{"formula": "FeSb₂ (iron diantimonide)", "sg": "Pnnm, no. 58", "xc": "DFT (PBEsol)", "a [Å]": 5.770, "length of lattice vector b [Å]": 6.428, "c lattice constant [Å]": 3.114, "density [g/cm³]": 8.607, "nearest-neighbor distance averaged over all atoms [Å]": 2.524, "lab value": "a = 5.825, b = 6.531, c = 3.195 Å (marcasite, X-ray diffraction, on the paper's own axes), density 8.27 g/cm³ (seinajokite, marcasite type)"}
{"formula": "InGaSe₂", "sg": "R3m, no. 160", "case": "(0001)-plane biaxial strain: -2.4%", "xc": "PBE+D3(BJ)", "a [Å]": 3.803, "c lattice constant [Å]": 24.76, "density [g/cm³]": 5.503, "nearest-neighbor distance averaged over all atoms [Å]": 2.550, "shortest In–X distance (X in the first shell) [Å]": 2.614, "maximum distance from In to its first-shell neighbors [Å]": 2.618}
{"formula": "CuGaO2", "sg": "R3m", "case": "at 1.5 GPa", "xc": "DFT (PBE)", "a [Å]": 3.281, "c lattice constant [Å]": 15.90, "density [g/cm³]": 5.554, "nearest-neighbor distance averaged over all atoms [Å]": 1.919, "shortest Ga–X distance (X in the first shell) [Å]": 1.859, "maximum distance from Ga to its first-shell neighbors [Å]": 1.980, "lab value": "CuGaO2 (R-3m) at ambient pressure: density 6.034 g/cm³ (X-ray)"}
{"formula": "InGaSb2", "sg": "P3m1", "case": "-3% uniaxial strain along [1-100]", "xc": "DFT (PBE)", "a [Å]": 4.444, "c lattice constant [Å]": 7.507, "density [g/cm³]": 5.426, "nearest-neighbor distance averaged over all atoms [Å]": 2.727, "shortest In–X distance (X in the first shell) [Å]": 2.801, "maximum distance from In to its first-shell neighbors [Å]": 2.869}
{"formula": "La₂ScAl₃O₉", "sg": "Cmmm, no. 65", "xc": "DFT (PBE)", "a [Å]": 5.324, "length of lattice vector b [Å]": 15.90, "c lattice constant [Å]": 3.762, "density [g/cm³]": 5.712, "nearest-neighbor distance averaged over all atoms [Å]": 2.016}
{"formula": "GaAlNAs", "sg": "P3m1, no. 156", "xc": "DFT (PBEsol)", "a [Å]": 3.520, "c lattice constant [Å]": 5.985, "density [g/cm³]": 4.799, "nearest-neighbor distance averaged over all atoms [Å]": 2.084}
{"formula": "Ge₂Sb₂Te₅ (GST225)", "sg": "Cm, no. 8", "case": "(001)-plane biaxial strain: +2%", "xc": "DFT (PBEsol)", "a [Å]": 13.61, "length of lattice vector b [Å]": 6.100, "c lattice constant [Å]": 9.523, "density [g/cm³]": 6.170, "nearest-neighbor distance averaged over all atoms [Å]": 2.852, "shortest Ge–X distance (X in the first shell) [Å]": 2.752, "lab value": "unstrained Ge2Sb2Te5 (trigonal, P-3m1): density 6.35 g/cm³ (single crystal, X-ray density)"}
{"formula": "KCoGe₃O₈", "sg": "C2, no. 5", "xc": "PBE+U", "a [Å]": 9.059, "length of lattice vector b [Å]": 14.02, "c lattice constant [Å]": 7.672, "conventional unit cell angle β [°]": 116.4}
{"formula": "NaMn₂InTe₄", "sg": "I4̄2m, no. 121", "xc": "DFT (PBE)", "a [Å]": 6.628, "c lattice constant [Å]": 12.64, "density [g/cm³]": 4.534, "nearest-neighbor distance averaged over all atoms [Å]": 2.780, "shortest Na–X distance (X in the first shell) [Å]": 3.034, "maximum distance from Na to its first-shell neighbors [Å]": 3.034}
{"formula": "AlBN₂", "sg": "P6̄m2, no. 187", "xc": "PBE+D3(BJ)", "a [Å]": 2.868, "density [g/cm³]": 2.247, "nearest-neighbor distance averaged over all atoms [Å]": 1.656}
{"formula": "hexagonal germanium(IV) oxide", "case": "(112̄0)-plane biaxial strain: +0.75%", "xc": "DFT (PBE)", "a [Å]": 5.110, "c lattice constant [Å]": 5.809, "density [g/cm³]": 3.993, "nearest-neighbor distance averaged over all atoms [Å]": 1.767, "shortest Ge–X distance (X in the first shell) [Å]": 1.766, "maximum distance from Ge to its first-shell neighbors [Å]": 1.772, "lab value": "unstrained GeO2 (hexagonal, α-quartz type, P3121): density 4.228 g/cm³; unstrained GeO2 (α, quartz type (C8), P3121): a = 4.99, c = 5.65 Å"}
{"formula": "Ti₄CrAlN₂", "sg": "P6̄m2, no. 187", "case": "uniaxial [0001] strain of +1%", "xc": "DFT (PBEsol)", "a [Å]": 2.929, "c lattice constant [Å]": 13.55, "density [g/cm³]": 4.921, "nearest-neighbor distance averaged over all atoms [Å]": 2.240, "shortest Cr–X distance (X in the first shell) [Å]": 2.732, "maximum distance from Cr to its first-shell neighbors [Å]": 2.929}
{"formula": "Zr₁₀Al₆O", "sg": "P3̄1m, no. 162", "xc": "DFT (PBE)", "a [Å]": 8.308, "c lattice constant [Å]": 5.513, "density [g/cm³]": 5.493, "nearest-neighbor distance averaged over all atoms [Å]": 2.636, "shortest Al–X distance (X in the first shell) [Å]": 2.872, "maximum distance from Al to its first-shell neighbors [Å]": 3.586}
{"formula": "NbWO₄", "sg": "Cmmm, no. 65", "case": "(001)-plane biaxial strain: +3%", "xc": "DFT (PBE)", "a [Å]": 7.247, "length of lattice vector b [Å]": 7.308, "c lattice constant [Å]": 2.742, "density [g/cm³]": 7.790, "nearest-neighbor distance averaged over all atoms [Å]": 2.045, "shortest Nb–X distance (X in the first shell) [Å]": 2.117}
{"formula": "WS₂ (tungsten(IV) sulfide)", "sg": "P6₃/mmc, no. 194", "xc": "PBE+D3(BJ)", "a [Å]": 3.154, "c lattice constant [Å]": 12.14, "density [g/cm³]": 7.873, "nearest-neighbor distance averaged over all atoms [Å]": 2.407, "shortest S–X distance (X in the first shell) [Å]": 2.407, "maximum distance from S to its first-shell neighbors [Å]": 2.407, "lab value": "a = 3.154 Å (2H), density 7.5 g/cm³ (hexagonal, 298 K)"}
{"formula": "Na₂HPO₄ (dibasic sodium phosphate)", "sg": "P2₁, no. 4", "case": "uniaxial [010] strain of -0.5%", "xc": "DFT (r2SCAN)", "a [Å]": 5.389, "length of lattice vector b [Å]": 6.781, "c lattice constant [Å]": 5.441, "density [g/cm³]": 2.640, "nearest-neighbor distance averaged over all atoms [Å]": 1.587, "shortest Na–X distance (X in the first shell) [Å]": 2.266, "lab value": "unstrained Na2HPO4 (nahpoite, P21/m): density 2.58 g/cm³ (X-ray density from cell)"}
{"formula": "SrCoMn₂O₆", "sg": "C2/m, no. 12", "xc": "PBE+U", "a [Å]": 20.46, "length of lattice vector b [Å]": 3.907, "c lattice constant [Å]": 5.594, "conventional unit cell angle β [°]": 96.90}
{"formula": "K₂PO₃F (dipotassium fluorophosphate)", "sg": "Pnma, no. 62", "case": "uniaxial [100] strain of -1.2%", "xc": "DFT (r2SCAN)", "a [Å]": 7.456, "length of lattice vector b [Å]": 5.942, "c lattice constant [Å]": 10.09, "density [g/cm³]": 2.617, "nearest-neighbor distance averaged over all atoms [Å]": 1.849, "shortest P–X distance (X in the first shell) [Å]": 1.504, "lab value": "K2PO3F (Pnma): a = 7.543, b = 5.953, c = 10.16 Å (diffraction, on the paper's own axes)"}
{"formula": "NiAs-type chromium(II) telluride", "case": "(0001)-plane biaxial strain: +1%", "xc": "DFT (PBE)", "remark": "not the ground state", "a [Å]": 4.188, "c lattice constant [Å]": 5.926, "density [g/cm³]": 6.625, "nearest-neighbor distance averaged over all atoms [Å]": 2.836, "shortest Cr–X distance (X in the first shell) [Å]": 2.836, "maximum distance from Cr to its first-shell neighbors [Å]": 2.963, "lab value": "unstrained CrTe (hexagonal pyrrhotite structure, P63/mmc): a = 3.989, c = 6.224 Å"}
{"formula": "Hf₃ZrC₄", "sg": "R3̄m, no. 166", "case": "uniaxial [0001] strain of -0.75%", "xc": "DFT (PBE)", "a [Å]": 3.305, "c lattice constant [Å]": 32.09, "density [g/cm³]": 11.07, "nearest-neighbor distance averaged over all atoms [Å]": 2.327, "shortest C–X distance (X in the first shell) [Å]": 2.323, "maximum distance from C to its first-shell neighbors [Å]": 2.345}
{"formula": "W2MnAlO8", "sg": "Pc", "xc": "PBE+U", "a [Å]": 5.125, "length of lattice vector b [Å]": 5.666, "c lattice constant [Å]": 10.47, "conventional unit cell angle β [°]": 117.7}
{"formula": "Cs₂SrV₄O₁₂", "sg": "P4/mmm, no. 123", "case": "uniaxial [001] strain of +3%", "xc": "DFT (r2SCAN)", "a [Å]": 7.872, "c lattice constant [Å]": 5.797, "density [g/cm³]": 3.463, "nearest-neighbor distance averaged over all atoms [Å]": 1.900, "shortest Sr–X distance (X in the first shell) [Å]": 2.634, "maximum distance from Sr to its first-shell neighbors [Å]": 2.634, "lab value": "unstrained Cs2SrV4O12 (P4/mmm): a = 7.918, c = 5.578 Å (diffraction)"}
{"formula": "SnGe₂WO₈", "sg": "Cmm2, no. 35", "xc": "DFT (PBEsol)", "a [Å]": 6.465, "length of lattice vector b [Å]": 6.466, "c lattice constant [Å]": 6.219, "density [g/cm³]": 7.355, "nearest-neighbor distance averaged over all atoms [Å]": 1.955}
{"formula": "Ga₂Al₂SiO₈", "sg": "C2/m, no. 12", "xc": "DFT (r2SCAN)", "a [Å]": 12.13, "length of lattice vector b [Å]": 2.906, "c lattice constant [Å]": 9.174, "density [g/cm³]": 4.428, "nearest-neighbor distance averaged over all atoms [Å]": 1.772, "conventional unit cell angle β [°]": 125.8}
{"formula": "Pt3TeSe5", "sg": "P3m1", "case": "+3% biaxial strain in the (0001) plane", "xc": "PBE+D3(BJ)", "a [Å]": 3.938, "c lattice constant [Å]": 13.96, "density [g/cm³]": 9.813, "nearest-neighbor distance averaged over all atoms [Å]": 2.581, "shortest Pt–X distance (X in the first shell) [Å]": 2.566, "maximum distance from Pt to its first-shell neighbors [Å]": 2.646}
{"formula": "RuIn₃", "sg": "P4₂/mnm, no. 136", "case": "(001)-plane biaxial strain: +2.4%", "xc": "DFT (r2SCAN)", "a [Å]": 7.198, "c lattice constant [Å]": 7.108, "density [g/cm³]": 8.035, "nearest-neighbor distance averaged over all atoms [Å]": 2.699, "shortest Ru–X distance (X in the first shell) [Å]": 2.693, "maximum distance from Ru to its first-shell neighbors [Å]": 3.185, "lab value": "unstrained RuIn3 (P42/mnm): a = 7.003, c = 7.247 Å (diffraction)"}
{"formula": "Co₂ZrSnH₆", "sg": "Amm2, no. 38", "case": "(001)-plane biaxial strain: +0.8%", "xc": "DFT (PBEsol)", "a [Å]": 4.530, "length of lattice vector b [Å]": 3.418, "c lattice constant [Å]": 11.00, "density [g/cm³]": 6.510, "nearest-neighbor distance averaged over all atoms [Å]": 1.723, "shortest H–X distance (X in the first shell) [Å]": 1.545}
{"formula": "perovskite-type rubidium niobate", "sg": "Amm2, no. 38", "case": "(001)-plane biaxial strain: -1%", "xc": "DFT (PBEsol)", "a [Å]": 3.945, "length of lattice vector b [Å]": 5.736, "c lattice constant [Å]": 5.857, "density [g/cm³]": 5.673, "nearest-neighbor distance averaged over all atoms [Å]": 2.078, "shortest Nb–X distance (X in the first shell) [Å]": 1.868, "lab value": "RbNbO3 (orthorhombic perovskite, Amm2): a = 3.994, b = 5.822, c = 5.865 Å (single crystal, 293 K, single-crystal XRD, on the paper's own axes)"}
{"formula": "CoNiGeSi", "sg": "Pmm2, no. 25", "case": "(010)-plane biaxial strain: +2.4%", "xc": "DFT (PBEsol)", "a [Å]": 3.040, "length of lattice vector b [Å]": 3.227, "c lattice constant [Å]": 4.868, "density [g/cm³]": 7.592, "nearest-neighbor distance averaged over all atoms [Å]": 2.372, "shortest Ni–X distance (X in the first shell) [Å]": 2.361}
{"formula": "PtS2", "case": "sheet", "xc": "DFT (PBEsol)", "a [Å]": 3.534, "nearest-neighbor distance averaged over all atoms [Å]": 2.378, "thickness between the outermost atoms [Å]": 2.442, "shortest Pt–X distance (X in the first shell) [Å]": 2.378, "maximum distance from Pt to its first-shell neighbors [Å]": 2.378}
{"formula": "LiNbS₃", "sg": "R3̄, no. 148", "case": "uniaxial [11̄00] strain of -0.75%", "xc": "DFT (PBEsol)", "a [Å]": 6.113, "c lattice constant [Å]": 17.37, "density [g/cm³]": 3.458, "nearest-neighbor distance averaged over all atoms [Å]": 2.366, "shortest S–X distance (X in the first shell) [Å]": 2.331, "maximum distance from S to its first-shell neighbors [Å]": 2.590}
{"formula": "ScGaO₃", "sg": "P6₃/mmc, no. 194", "xc": "DFT (PBEsol)", "a [Å]": 3.289, "c lattice constant [Å]": 11.73, "density [g/cm³]": 4.914, "nearest-neighbor distance averaged over all atoms [Å]": 1.968}